First-principles data

compound & space group & case & theory & remark & V/N [Å3/atom] & measured \\
\hline
Rb2CdZnF6 & Fm-3m & - & optB88-vdW & - & 15.9 & - \\
Pd₃RhNi & No. 8 & - & GGA-PBEsol & - & 13.6 & - \\
CrRh & Pmma & - & MS-B86bl & - & 12.5 & - \\
TiWAl₁₀ & No. 149 & - & GGA-PBEsol & - & 15.5 & - \\
Ir₁₀CuPd & No. 187 & - & MACE-MPA-0 (machine-learned potential) & - & 14.3 & - \\
AuH & No. 186 & - & GGA-PBEsol & - & 11.5 & - \\
LaAu₄Pb₃ & No. 123 & - & TM & - & 24.9 & - \\
NaCuSe & No. 67 & - & r²SCAN & doubtful: it relaxed to a cell whose proportions differ from the given one's by over 8% & 24.6 & NaCuSe (P4/nmm): volume = 19.11 Å³/atom (diffraction) \\
PtCu₆In & No. 187 & external pressure of 7.5 GPa & BEEF-vdW & - & 13.2 & - \\
ordered Ta₀.₅Nb₀.₅O₂ & No. 160 & - & rVV10 & - & 12.6 & - \\
Mo₄HfSiN₂ & No. 187 & - & HSE12s & - & 13.4 & - \\
lacunar spinel Nb₄GaS₈ & - & external pressure of 8 GPa & GGA-PBEsol & - & 17.4 & Nb4GaS8 (F-43m) at ambient pressure: volume = 19.15 Å³/atom (50 K, diffraction) \\